DFT-PBE predicts that TbTe (terbium monotelluride) (P6̄m2) has an E_form of -1.36 eV per atom. As measured, TbTe (Fm-3m) has a formation enthalpy of -340 kJ/mol (powder, 298 K, EMF of concentration cells).

DFT-PBEsol predicts that ordered PbZr₀.₅Ti₀.₅O₃ (Pmm2) has an E_form of -2.48 eV per atom.